DFT-r2SCAN gives monoclinic ZrNb5C4N2 (No. 12) (without spin polarization) a calculated energy gap of 0.0 eV.

DFT-r2SCAN predicts that orthorhombic CaCuSb (No. 71) (without spin polarization) has a calculated energy gap of 0.0 eV.

Experiment gives ZrS3 (P21/m) a band gap of 1.91 eV. an optimally tuned hybrid with spin-orbit coupling gives monoclinic zirconium trisulfide (No. 11) a calculated energy gap of 2.2 eV.

DFT-HSE06 gives monoclinic In31TcTe16Se32 (No. 8) a calculated energy gap of 1.2 eV.

DFT-HSE06 gives SrMg2N2 (P-3m1) a calculated energy gap of 3.0 eV.

DFT-HSE06 predicts that monoclinic Ge3As2P (No. 12) has a calculated energy gap of 1.3 eV.

r2SCAN+rVV10 gives cubic TiCu3 (No. 225) a calculated energy gap of 0.0 eV.

DFT-HSE06 gives monoclinic BiTeSe (No. 12) a calculated energy gap of 0.7 eV.

DFT-r2SCAN predicts that tetragonal Rb2MgZnF6 (No. 123) has a calculated energy gap of 6.0 eV.

DD-RSH-CAM with spin-orbit coupling gives PbZn26O27 (F-43m) a calculated energy gap of 2.4 eV.

DFT-r2SCAN gives rhombohedral Ca2Ir3O8 (No. 166) a calculated energy gap of 0.0 eV.

r2SCANh predicts that monoclinic ordered ZnTe0.0625Se0.9375 (No. 8) has a calculated energy gap of 2.5 eV.

DFT-HSE06 gives rhombohedral Bi8S3 (No. 166) a calculated energy gap of 0.0 eV.

DFT-HSE06 gives monoclinic NaCa8Mn15Sb16 (No. 8) a calculated energy gap of 0.0 eV.

r2SCANh predicts that triclinic Hg3Cd8CrTe12 (No. 1) has a calculated energy gap of 0.7 eV.

evGW0 gives tetragonal Ba2SrIn2O6 (No. 139) a calculated energy gap of 2.8 eV.

DFT-r2SCAN predicts that tetragonal Rb2CaH4 (No. 139) has a calculated energy gap of 3.8 eV.

an optimally tuned hybrid with spin-orbit coupling gives orthorhombic silver thioarsenate (No. 31) a calculated energy gap of 1.9 eV.

As measured, ZnIn2Se4 (I-4) has a band gap of 1.82 eV. DFT-HSE06 predicts that tetragonal zinc indium selenide (No. 82) has a calculated energy gap of 1.9 eV.

DFT-r2SCAN gives orthorhombic rubidium superoxide (No. 71) a calculated energy gap of 0.2 eV.

evGW0 gives monoclinic Ag2HgSnTe2S2 (No. 5) a calculated energy gap of 0.6 eV.

In experiments on CaTiO3 (Pnma), the band gap is 3.49 eV. DFT-HSE06 gives tetragonal calcium titanate a calculated energy gap of 3.9 eV.

PBE0 predicts that triclinic Zr7V(P2O7)8 (No. 2) has a calculated energy gap of 3.9 eV.

Experiment gives MgSiP2 (I-42d) a band gap of 2.03 eV (chalcopyrite). QSGW gives chalcopyrite magnesium silicon phosphide a calculated energy gap of 2.6 eV.

r2SCAN+rVV10 predicts that tetragonal YTi2Ga4 (No. 139) has a calculated energy gap of 0.0 eV.

Experimentally, NdGaO3 (Pnma) has a band gap of 3.8 eV (single crystal). DD-r2SCANH predicts that NdGaO3 (Pnma) (remark: 4f levels left out) has a calculated energy gap of 6.6 eV.

r2SCAN+rVV10 gives orthorhombic Ra3Sb4 (No. 43) a calculated energy gap of 0.7 eV.

When ScNbO4 (P2/c) is measured, the optical gap is 4.8 eV (from a fit with excitons, not a Tauc plot, at room temperature, by diffuse reflectance, on a powder). DD-r2SCANH with spin-orbit coupling gives monoclinic wolframite scandium niobate a calculated energy gap of 5.8 eV.

GW (G₀W₀@HSE06) predicts that orthorhombic Sr2Ge (Pnma) (start: HSE06) has a calculated energy gap of 1.0 eV.

DFT-r2SCAN gives hexagonal Y2InSe (No. 194) a calculated energy gap of 0.0 eV.

DFT-HSE06 gives trigonal PbTiTeO6 (No. 163) a calculated energy gap of 2.6 eV.

G0W0 with spin-orbit coupling predicts that tetragonal Ag2BeSiS4 (No. 82) has a calculated energy gap of 3.6 eV.